DFT results

Crystal & Space group & Method & Mean atomic volume [Å3/atom] & experiment \\
\hline
Mo$_2$Pt$_9$Zn & P4/mmm & r²SCAN & 15.2 & - \\
Cs2Ce2CrSe6 & C2/m & r2SCAN+rVV10 & 33.3 & - \\
Ag4GeTe3 & Cc & r2SCAN+rVV10 & 25.7 & - \\
ZrNbSi$_2$ & Pmc2$_1$ & r²SCAN & 16.4 & - \\
TlSrMnI$_5$ & C2/c & r2SCAN+U+rVV10 & 44.3 & - \\
C$_8$HN$_4$O$_2$Rb & P2$_1$/c & r2SCAN+rVV10 & 13.1 & - \\
Rb$_2$NaScAt$_6$ & Fm-3m & r2SCAN+rVV10 & 44.9 & - \\
K$_3$YTa$_2$O$_8$ & P-3m1 & r²SCAN & 17.5 & - \\
Na$_4$Y$_3$NpS$_8$ & R-3m & r²SCAN & 23.0 & - \\
Li$_2$CePaSe$_4$ & P2/m & r²SCAN & 24.6 & - \\
YbMnGe & P-62m & r²SCAN & 19.9 & volume = 19.18 Å³/atom (diffraction) \\
Ba$_8$GaSn$_2$ & C2/m & r²SCAN & 45.7 & - \\
Cs$_5$NpO$_5$ & C2/m & r2SCAN+rVV10 & 30.1 & - \\
PtAg2Zn3 & Cmmm & r²SCAN & 15.1 & - \\
Sb$_2$O$_3$ & C2/m & r2SCAN+rVV10 & 17.3 & Sb2O3 (Fd-3m): volume = 17.34 Å³/atom (diffraction) \\
C$_{11}$H$_{14}$O$_2$S & P2$_1$ & r2SCAN+rVV10 & 8.7 & - \\
Pd$_8$AuSb$_2$ & C2/m & r²SCAN & 16.4 & - \\
Ca$_2$CoVO$_6$ & P2$_1$/m & r2SCAN+U & 10.8 & - \\
β-Na$_3$AlF$_6$ & Immm & r²SCAN & 12.3 & Na3AlF6 (P21/c): volume = 11.79 Å³/atom (295 K, diffraction) \\
LaRh$_2$In & P4/mmm & r²SCAN & 19.4 & - \\
C$_{18}$H$_{12}$MnNO$_7$ & P-1 & r2SCAN+rVV10 & 10.7 & - \\
TlAc2US6 & R3 & r2SCAN+rVV10 & 30.1 & - \\
La$_2$Ag$_4$Zn$_3$In & P-4m2 & r²SCAN & 21.8 & - \\
Pd4CuIn & C2/m & r²SCAN & 15.2 & - \\
Ag3UCl8 & C222 & r2SCAN+U & 28.6 & - \\
Mg$_3$FeAl$_{12}$Si$_4$O$_{24}$(BO$_3$)$_4$ & Pm & r2SCAN+U & 10.9 & - \\
Na$_2$PbSnS$_4$ & Pmn2$_1$ & r2SCAN+rVV10 & 26.5 & - \\
CsCaPmCl$_6$ & P-31c & r2SCAN+rVV10 & 35.7 & - \\
C6H4CrErNO6 & P212121 & r2SCAN+rVV10 & 11.2 & volume = 11.57 Å³/atom (298 K, diffraction) \\
Li$_2$TcF$_6$ & P4$_2$/mnm & r²SCAN & 10.9 & - \\
FePt$_2$ & P-62m & r²SCAN & 14.4 & - \\
CrOSe & C2/m & r²SCAN & 15.6 & - \\